DFT results

Experiment gives unstrained ZnF2 (P42/mnm) a band gap of 7.0 eV. Calculations on rutile ZnF2 (P42/mnm) (-0.8% uniaxial strain along [100]) with HSE06@PBE yield a calculated lowest direct bandgap of 6.100 eV.
With PW91, we obtain for CsLaTi2S6 (P-6m2) (at 1.5 GPa) a V/N of 22 Å³ per atom.
Calculations on InScN$_{2}$ (R3m, No. 160) with r2SCAN yield a V/N of 15 Å³ per atom.
With PW91, we obtain for La2HgGeO6 (P4/mmm) a calculated band gap of 0.0 eV.
With PET-OMat-S (machine-learned potential), we obtain for B2 FeTi (biaxially strained by +3.6% in the (001) plane) (remark: without LO-TO splitting) a top zone-centre optical mode of 208 cm^-1.
Calculations on Hf2S3Se (P3m1) with PBE+D3(BJ) yield a ΔH$_{f}$ of -1.6 eV/atom.
With PBE, we obtain for spinel CdCr2O4 (Fd-3m) (no spin) (remark: doubtful: it includes the strain energy of another functional's geometry) an energy relative to the FM-initialized state of 1856 meV per Cr atom.
With SevenNet-l3i5 (machine-learned potential), we obtain for SnAg$_{6}$Sb (Pmm2, No. 25) (biaxially strained by +1% in the (001) plane) an E$_{strained}$ − E$_{unstrained}$ of 0.534 meV per atom and an average of the two in-plane principal stresses (tension taken as positive) of 0.418 GPa.
With PET-OMat-S (machine-learned potential), we obtain for Ni$_{3}$Pd$_{3}$FeMn (Pmm2, No. 25) (uniaxially strained by +0.8% along [001]) an E$_{strained}$ − E$_{unstrained}$ of 0.329 meV per atom and a σ$_{uniaxial}$ (tensile > 0) of 0.993 GPa.
Calculations on Mg2Zn3O5 (R3m) (at 3 GPa) with LDA yield a hole eff. mass (directional harmonic avg.) of 0.861 mₑ.
With r2SCAN, we obtain for In3NP2 (Pm) a V/N of 22 Å³ per atom.
When Nb (Im-3m) is measured, the volume is 17.98 Å³/atom (diffraction). Calculations on Nb (Im-3m) with SevenNet-l3i5 (machine-learned potential) yield a V/N of 18 Å³ per atom.
With HSE06@PBE, we obtain for Al$_{8}$As$_{7}$Sb (Pm, No. 6) (biaxially strained by -1% in the (001) plane) a calculated lowest direct bandgap of 1.928 eV.
With PET-MAD-S 1.6 (machine-learned potential), we obtain for CuGaSi (P4/nmm) (-4.5% biaxial strain in the (001) plane) a V/N of 15 Å³ per atom.
Calculations on Co$_{4}$CdMgO$_{6}$ (P3m1, No. 156) with PW91 yield a max. atomic spin moment m$_{s}$ of 2.606 μB.
With PET-OMat-S (machine-learned potential), we obtain for In$_{2}$BAsSb$_{2}$ (P3m1, No. 156) a VRH shear modulus G of 21.69 GPa, a Hill-averaged Young's modulus of 56.59 GPa, a c$_{11}$ of 70.89 GPa, a c$_{12}$ of 31.32 GPa, a c$_{13}$ of 31.49 GPa and a c$_{33}$ of 112.4 GPa.
Calculations on TiSF$_{2}$ (P4/mmm, No. 123) (in the HfSF$_{2}$ lattice) with r2SCAN yield a calculated lowest direct bandgap of 0.339 eV.
With PBEsol, we obtain for SrIr2 (Fd-3m) (+1% biaxial strain in the (001) plane) a V/N of 19 Å³ per atom.
When InCuO2 (R-3m) is measured, the volume is 13.60 Å³/atom (diffraction). With PET-OMAD-S+D3(BJ) (machine-learned potential), we obtain for 2H delafossite InCuO$_{2}$ a V/N of 13 Å³ per atom.
With PBEsol, we obtain for ZrGe2Si3N8 (C2) a θ$_{D}$ from the mean sound velocity of 650.0 K.
Calculations on Pd4GeSi (P-6m2) with PET-OMat-S (machine-learned potential) yield a V/N of 15 Å³ per atom.
Calculations on InLiCl$_{4}$ (R-3m, No. 166) (pressurized to 4 GPa) with PBEsol yield a lowest zone-center optical phonon frequency (negative if imaginary) of -68.49 cm^-1.
Calculations on a free-standing 2D crystal of Sn$_{3}$NbS$_{8}$ with r2SCAN yield a density of electronic states g(E) within roughly 0.2 eV on either side of the Fermi level of 0.351 states/eV per atom.
With PBE, we obtain for PbLi$_{2}$GeS$_{4}$ (C2/m, No. 12) a V/N of 21 Å³ per atom.